Computed values

PBEsol predicts that CsCl-type MgPd (Pm-3m) (-1% biaxial strain in the (001) plane) has a volume of 15.7 Å3/atom. Measurements on unstrained MgPd (Pm-3m) find a volume of 15.78 Å³/atom (diffraction).
r²SCAN predicts that ordered Hf0.5Ti0.5B (P4/mmm) has a lowest q = 0 optical phonon frequency ν_opt (minus sign if imaginary) of 172.5 cm-1.